According to SevenNet-0 (machine-learned potential), BaPb3Sb2O [I4mm] has a volume of 30.9 Å^3/atom.

At the PBEsol level, Pt9MgAl2 [P-3m1] shows a volume of 14.7 Å^3/atom.

According to WC, Au2HgSiS4 [I-42m] has a volume of 21.7 Å^3/atom.

According to MS0, NbTa3 [Immm] (pressurized to 8 GPa) has a volume of 16.9 Å^3/atom.

According to rMS-RPBEl, NaCl-type gallium monotelluride (-3% [111] uniaxial strain) has a volume of 24.9 Å^3/atom. In the lab, unstrained GaTe (C2/m) shows a volume of 29.94 Å³/atom (diffraction).

At the r2SCAN level, Sc2In2YN5 [R-3m] shows a volume of 12.5 Å^3/atom.

At the PBEsol level, BaMgAl [I4/mmm] shows a volume of 30.8 Å^3/atom.

At the PET-OMAD-S+D3(BJ) (machine-learned potential) level, W4S3Se5 [P3m1] (biaxially strained by +1.2% in the (0001) plane) shows a volume of 18.3 Å^3/atom.